First-principles data

| Formula | Symmetry | System | experiment | Functional | Result |
|---|---|---|---|---|---|
| wurtzite aluminum nitride (101̄0) | - | film 16.2 angstroms in thickness | AlN (P63mc): ionisation energy = 9.5 eV (air-exposed epitaxial film, unchanged after sputter and anneal, synchrotron ARUPS) | HSE06@PBE | ionization potential 6.55 eV |
| ordered Zr₀.₅Ti₀.₅WC₂ | C2/m | - | - | PET-OMAD-S (machine-learned potential) | shear modulus (Hill average) 177.7 GPa; Young's modulus (Hill average) 441.0 GPa; Poisson's ratio (Hill average) 0.241; longitudinal speed of sound in a polycrystal 6.951 km/s; transverse speed of sound in a polycrystal 4.061 km/s; elastic Debye temperature 608.7 K |
| C15 NbCr2 | Fd-3m | neutral Cr-on-Nb antisite, 24-atom cell, Nb-rich | - | PET-OMat-S (machine-learned potential) | defect formation energy 1.29 eV |
| zinc-blende GaP | F-43m | (110) surface, 7.7 Å film | electron affinity = 3.74 eV ((110) face, photoemission ionisation energy less the band gap) | DFT (PBE) | electron affinity 4.08 eV |